Q: What does PBE give for a (11-20) film of MoN (about 7 Å thick, with Nb for the outermost Mo)?
A: The WF is 4.03 eV.

Q: What does PBE+D3(BJ) give for a sheet of Zn2PBr (space group R3m) (4 layers thick) (remark: doubtful)?
A: The WF is 4.13 eV.

Task: estimate the PBEsol result for the (110) surface plane of ScTaFe2 (space group Fm-3m) (4.3 Å thick film) (remark: doubtful).
Answer: WF 3.92 eV

Task: estimate the r2SCAN result for the (110) surface of LaTh3Zn2 (space group Fmm2) (4.8 Å film).
Answer: WF 3.10 eV

In experiments on SnSe (Pnma), the work function is 3.9 eV.
Task: estimate the PBE result for the (110) surface plane of rock-salt SnSe (space group Fm-3m) (19.2 Å thick film).
Answer: WF 4.11 eV

Task: estimate the optB88-vdW result for a (001) film of NiSi (film thickness ~11 Å).
Answer: WF 4.83 eV

Experiment gives the (110) surface of W (Im-3m) a work function of 5.25 eV (bcc, single crystal, (110) face, field emission retarding potential).
Task: estimate the PBE result for the (110) surface plane of W (space group Im-3m) (11.2 Å thick film).
Answer: WF 4.79 eV

Task: estimate the PBEsol result for the (100) surface of Ni3Sb (space group Pmmn) (4.2 Å film).
Answer: WF 4.65 eV

Task: estimate the r2SCAN+rVV10 result for the (100) surface plane of Ni2Cu5 (space group C2/m) (8.2 Å thick film).
Answer: WF 4.63 eV

When SiC (phase not stated) is measured, the work function is 3.5 eV (apparent (Richardson) work function, thermionic emission).
Task: estimate the PBE+D3 result for the (001) surface plane of B1 SiC (4.1 Å thick film).
Answer: WF 4.56 eV

Measurements on C (graphene, P63/mmc) find a work function of 4.6 eV (monolayer).
Q: What does PBE give for a sheet of C (space group R-3m) (3 layers thick)?
A: The WF is 4.52 eV.

Q: What does PBE give for an I substitutional on Se in a sheet of SnSeTe (14.3% I doping) (remark: doubtful)?
A: The WF is 5.21 eV.

Task: estimate the r2SCAN result for the (100) surface plane of NbMo5 (space group P2/m) (5.5 Å thick film).
Answer: WF 3.92 eV

Q: What does PBE give for the (100) surface plane of ordered Ta0.5Nb0.5N (space group Imm2) (7.2 Å thick film)?
A: The WF is 4.73 eV.

Q: What does r2SCAN+SOC give for the (010) surface plane of ordered Zr0.5Ti0.5Si (space group Pmn2_1) (13.4 Å thick film)?
A: The WF is 2.50 eV.

Task: estimate the PBEsol result for the (010) surface of CrTiHfN3 (space group Imm2) (8.6 Å film).
Answer: WF 3.17 eV

As measured, TaB (Cmcm) has a work function of 2.9 eV.
Q: What does PBE+SOC give for the (110) surface plane of TaB (space group Fm-3m) (11.4 Å thick film)?
A: The WF is 4.25 eV.

When LiCoO2 (R-3m) is measured, the work function is 4.36 eV (p-type).
Task: estimate the PBE result for the (11-20) surface plane of O3-LiCoO2 (5.6 Å thick film).
Answer: WF 4.28 eV

Task: estimate the PBEsol result for the (001) surface of WMo2Si6 (space group C222) (6.6 Å film).
Answer: WF 4.31 eV

Task: estimate the r2SCAN result for the (110) surface plane of AuInSn2 (space group P4/mmm) (7.3 Å thick film).
Answer: WF 4.22 eV

Q: What does PBE give for a sheet of MoReS4 (space group Cm) (1 layer)?
A: The WF is 4.49 eV.

In the lab, WO2 (P21/c) shows a work function of 4.95 eV.
Task: estimate the PBE result for the (110) surface plane of rutile WO2 (3.5 Å thick film).
Answer: WF 5.66 eV

Q: What does r2SCAN give for a (010) film of PtGe2 (film thickness ~12 Å)?
A: The WF is 4.66 eV.

Q: What does PBEsol give for the (110) surface plane of TiAl (space group Pmmm) (9.5 Å thick film)?
A: The WF is 4.36 eV.

Task: estimate the PBE result for the (110) surface plane of B2 RuSi (10.4 Å thick film).
Answer: WF 4.90 eV

Q: What does PBE give for a sheet of ordered Hf0.5Zr0.5SnSe4?
A: The WF is 5.83 eV.

Task: estimate the PW91 result for the (11-20) surface plane of Ge3Si2C3 (space group P3m1) (6.6 Å thick film).
Answer: WF 4.37 eV

Task: estimate the PBEsol result for the (110) surface plane of TiMoN (space group I4_1md) (7.4 Å thick film).
Answer: WF 3.56 eV

Q: What does PBE+D3(BJ) give for the (100) surface plane of CaAg (space group Cmcm) (8.2 Å thick film)?
A: The WF is 2.85 eV.

Q: What does PBEsol give for the (0001) surface plane of Pt2Sn3 (space group P6_3/mmc) (19.5 Å thick film)?
A: The WF is 4.00 eV.

Task: estimate the RPBE result for the (11-20) surface plane of MoP (space group P-6m2) (6.5 Å thick film).
Answer: WF 4.44 eV

Q: What does PBE give for a (110) film of Ni (film thickness ~9 Å)?
A: The WF is 4.55 eV.